DFT results

Ca2VN3 (C2/c, no. 15), (001) slab, 11.5 Å film by GGA-PBEsol -> electron affinity 2.93 eV
BiI3-type FeCl3, two-dimensional (2D) nanosheet, 3 layers by r2SCAN+rVV10 (remark: not the ground state) -> net magnetic moment 1.25 μB per atom
SnC (P3m1, no. 156), O_C (site 1 of 3), 1 in 12 by PW91 (remark: doubtful: it includes the strain energy of another functional's geometry) -> substitution energy -2.10 eV
WMo2 (Fmmm, no. 69), (001) slab, 13.3 Å film by optB88-vdW -> work function 4.79 eV
BaSrPb2O6 (Imm2) by r2SCANh -> calculated band gap 0.97 eV
Pt3Se4Te2 (P3m1, no. 156), two-dimensional (2D) nanosheet, 1 layer by PBE+D3(BJ) -> formation energy -0.30 eV per atom
CoPtAl2 (P21, no. 4) by GGA-PBEsol -> density of states within about 0.2 eV of the Fermi level 0.670 states/eV per atom, spin polarisation near the Fermi level -17.39 %, largest spin moment on one atom 0.526 μB
fcc Fe (Fm-3m, no. 225), (001) slab, 3.5 Å film by revPBE (remark: not the ground state) -> calculated band gap 0.00 eV [measured: bulk Fe (gamma, Fm-3m): band gap = 0 eV (metallic, no gap)]
K4ICl3 (Pm-3m), neutral K vacancy (next to 4 Cl and 2 I), 32-atom cell by GGA-PBEsol -> net spin moment of the cell 0.999 μB, largest spin moment on one atom 0.280 μB
SnGe5Si10 (P1, no. 1) by AM05 -> volume 22.0 Å³ per atom
Li4H3ZnN3 (Imm2, no. 44), Ga_Zn, 1 in 4 by PET-MAD-S 1.6 (machine-learned potential) -> substitution energy -0.28 eV
MgZn3Te4 (Amm2, no. 38), Sb_Te (next to 1 Mg and 3 Zn), under -0.75% of biaxial strain in the (001) plane, 12.5% Sb by GGA-PBEsol -> lattice constant a 4.314 Å, lattice constant b 8.652 Å, lattice constant c 12.47 Å, mean distance from the doped site to its 4 nearest neighbours 2.627 Å, change in volume per atom 0.004 %
Li3GaAl2O6 (C2/m, no. 12) by LDA -> mean electron effective mass 0.54 electron masses
PdPt7Se8 (Pm, no. 6) by r²SCAN (remark: doubtful: it includes the strain energy of another functional's geometry) -> formation energy -0.38 eV per atom
In3GaSe3S (Pm), sheet, 2 layers by PBE+D3(BJ) -> mean electron effective mass 0.17 electron masses
zinc-blende BP (F-43m) by HSE06@PBE -> calculated band gap 1.96 eV [measured: band gap = 2.1 eV]